Within r2SCAN meta-GGA, orthorhombic ordered W0.5Mo0.5O2 in No. 65 ([001] axis strained uniaxially by -1.5%) is found to have a maximum distance from O to its first-shell neighbors of 2.045 angstrom and a mean transverse strain ε_trans of 0.313 %. Within WC, cubic ordered SrSe0.25S0.75 in No. 221 is found to have a formation energy of -2.3 eV/atom. As measured, BeTe (zincblende, F-43m) has a band gap of 2.7 eV. wurtzite BeTe in P63mc was studied in SCAN+rVV10, where its computed E_gap equals 2.4 eV. MgYNO in P4/mmm was studied in PET-OMAD-S (machine-learned potential) (remark: without LO-TO splitting), where its maximum zone-center phonon frequency (no LO-TO splitting) equals 510 1/cm.